Calculated properties

VFeIrGe (F-43m, #216) by DFT (PBE) (remark: not the ground state) => formation enthalpy -0.20 eV/atom
ZnGeN2 (zinc germanium dinitride) (P3m1, #156), (0001) biaxial strain, ε = +2.25% by DFT (PBEsol) (remark: doubtful) => d_min(N–first shell) 1.789 angstrom
ScLaO3 (R32, #155) by DFT (PBEsol) => formation enthalpy -3.47 eV/atom
ordered SnSe0.25Te1.75 (Pm, #6) by PBE+D3(BJ) => volume 30.3 Å³/atom
T-lanthanum copper oxide (I4/mmm, #139) by DFT (r2SCAN) => density 7.147 g/cm³, mean distance to the closest neighbouring atom 2.137 angstrom, cell parameter a 3.780 angstrom, cell parameter along the c axis 13.18 angstrom, average nearest-neighbor distance at the 4-coordinate Cu site 1.890 angstrom [expt.: a = 3.79, c = 13.19 Å (K2NiF4 type, oxygen excess delta, non-superconducting); La2CuO4 (Cmce): density = 7.03 g/cm³ (single crystal, annealed in N2)]
HfZrVRe3 (P63mc, #186) by LAK => calculated band gap 0.00 eV
GaAl2N3 (Immm), +0.8% uniaxial strain along [100] by DFT-LDA => conduction-band effective mass 0.37 mₑ
FePdAgIn (F-43m, #216) by AM05 => net spin moment 0.79 μB/atom
Ge2SbGaTe5 (P3m1, #156), (0001) biaxial strain, ε = +1.5% by rev-vdW-DF2 => strain energy per atom 2.400 meV atom⁻¹, ⟨σ∥⟩ (tension positive) 0.930 GPa
ordered Sc0.5Al0.5N (P4/mmm, #123), (001)-plane biaxial strain: +2%, cell clamped out of plane by DFT (PBE) => lowest optical phonon frequency at Γ (imaginary shown as negative) -83.15 cm^-1
MoReS3Se (P3m1, #156) by MACE-MPA-0 (machine-learned potential) (remark: doubtful: it includes the strain energy of another functional's geometry) => formation enthalpy -0.51 eV/atom
4H-zinc(II) sulfide (P63mc, #186), initial symmetry P63mc, configuration 2 by DFT (r2SCAN) => volume 19.6 Å³/atom [expt.: volume = 19.81 Å³/atom (4-layer polytype, diffraction)]